How well do first-principles methods describe NH4BPO4F (P213)?

Volume: calculated: r²SCAN 9.21 Å³/atom | lab: 9.11 Å³/atom (293 K, diffraction)
Density: calculated: r²SCAN 2.15 g/cm³ | lab: 2.168 g/cm³ (cubic, X-ray density)